Computed values

Task: estimate the PBE+D4 result for defect stannite zinc indium selenide.
Answer: V/N 27.0 Å³ per atom
In experiments on ZnIn2Se4 (I-4), the volume is 26.60 Å³/atom (diffraction).

Task: estimate the DFT (LDA) result for hafnium silicate in R-3m, #166.
Answer: V/N 22.8 Å³ per atom
Experimentally, HfSiO4 (I41/amd) has a volume of 10.73 Å³/atom (diffraction).

Q: What does optB88-vdW give for AlN₄Sc₃ in Cm, #8?
A: The V/N is 12.7 Å³ per atom.

Task: estimate the rev-vdW-DF2 result for scheelite-type strontium tungstate (under 7.5 GPa).
Answer: V/N 13.6 Å³ per atom

Task: estimate the DFT (PBEsol) result for Ge₅Si₄Sn in I-4m2, #119.
Answer: V/N 22.5 Å³ per atom

Q: What does DFT (PBEsol) give for CrN in I4/mmm?
A: The V/N is 8.5 Å³ per atom.
As measured, CrN (Fm-3m) has a volume of 8.92 Å³/atom (diffraction).

Task: estimate the DFT (PBEsol) result for N₆TiW₅ in C2/m, #12.
Answer: V/N 10.4 Å³ per atom

Task: estimate the r²SCAN+rVV10 result for Cr₂I₂OS in Pmm2, #25 (under 3 GPa).
Answer: V/N 21.5 Å³ per atom